When AuIn3 (space group C2/m) (-2.25% biaxial strain in the (001) plane) is calculated with GGA-PBEsol, the atomic volume is 23.0 Å³/atom.

When spinel Ni2GeO4 (+1.5% biaxial strain in the (001) plane) is calculated with r²SCAN, the atomic volume is 10.1 Å³/atom.

We ran GGA-PBE on Au1 Co1 Cu1 Fe1 (space group Pmm2, No. 25) (+0.8% biaxial strain in the (001) plane) and found that its atomic volume is 13.5 Å³/atom.

We ran GGA-PBE on Ca1 O6 Pb1 Ti2 (space group P4/mmm, No. 123) and found that its atomic volume is 12.1 Å³/atom.

When fcc Li is calculated with MEAM (force field), the atomic volume is 21.3 Å³/atom. In experiments on it, the volume is 21.35 Å³/atom (diffraction).

We ran GGA-PBE on baddeleyite-type HfO2 and found that its atomic volume is 11.7 Å³/atom. As measured, HfO2 (P21/c) has a volume of 11.53 Å³/atom (diffraction).

When C1 O2 (space group P6222, No. 180) is calculated with GGA-PBEsol, the atomic volume is 8.1 Å³/atom. Experimentally, C1 O2 (Pa-3) has a volume of 14.82 Å³/atom (150 K, diffraction).

When Bi2 Tl1 (space group P6/mmm, No. 191) is calculated with revPBE, the atomic volume is 33.4 Å³/atom.

When HgS (space group P63mc) is calculated with rVV10, the atomic volume is 27.3 Å³/atom. As measured, HgS (F-43m) has a volume of 25.05 Å³/atom (diffraction).

When wurtzite MgS is calculated with PET-OMat-S (machine-learned potential), the atomic volume is 23.1 Å³/atom. As measured, MgS (Fm-3m) has a volume of 17.61 Å³/atom (diffraction).

When ordered Ge0.5Si0.5SSe (space group C2, No. 5) (C2 order with 67% unlike pairs) is calculated with r²SCAN, the atomic volume is 25.3 Å³/atom.

When C1 Hg3 Sc1 (space group Pm-3m, No. 221) is calculated with SCAN, the atomic volume is 20.1 Å³/atom.

We ran PBE+D3 on ordered GaSe0.75S0.25 (space group P3m1, No. 156) and found that its atomic volume is 24.7 Å³/atom.

When Li2O (space group Fm-3m) is calculated with GGA-PBEsol, the atomic volume is 8.0 Å³/atom. Experiment gives it a volume of 8.26 Å³/atom (diffraction).

We ran rev-vdW-DF2 on ordered W0.25Mo0.75Se2 (space group Pmm2, No. 25) and found that its atomic volume is 20.5 Å³/atom.

When MnGa4 (space group Im-3m) (-3% uniaxial strain along [110]) is calculated with MS2, the atomic volume is 16.8 Å³/atom.

When FePdNi2 (space group R3m) (-1% uniaxial strain along [0001]) is calculated with EAM (force field), the atomic volume is 12.2 Å³/atom.

When Co1 Pt3 Si8 (space group Cmmm, No. 65) is calculated with GGA-PBEsol, the atomic volume is 15.2 Å³/atom.

We ran GGA-PBE on C1 N2 Ti2 V1 (space group P-3m1, No. 164) (-1.6% uniaxial strain along [0001]) (remark: doubtful) and found that its atomic volume is 9.4 Å³/atom.

When K4SrSe2F2 (space group P4/mmm) is calculated with SevenNet-l3i5+D3(BJ) (machine-learned potential), the atomic volume is 38.4 Å³/atom.

We ran GGA-PBE on Hf1 Mo1 O5 (space group C2/m, No. 12) (-0.8% uniaxial strain along [100]) and found that its atomic volume is 14.7 Å³/atom.

We ran Stillinger-Weber (force field) on ordered Cd0.5Hg0.5S0.5Se0.5 (space group P3m1, No. 156) (-1.5% uniaxial strain along [11-20]) and found that its atomic volume is 26.2 Å³/atom.

We ran GGA-PBEsol on Al1 Au2 Sn1 (space group P-6m2, No. 187) (-2.25% uniaxial strain along [0001]) and found that its atomic volume is 20.1 Å³/atom.

When SnO (space group Pmn21) (+1% uniaxial strain along [001]) is calculated with PBE+D3(BJ), the atomic volume is 18.8 Å³/atom. In the lab, unstrained SnO (P4/nmm) shows a volume of 17.46 Å³/atom (diffraction).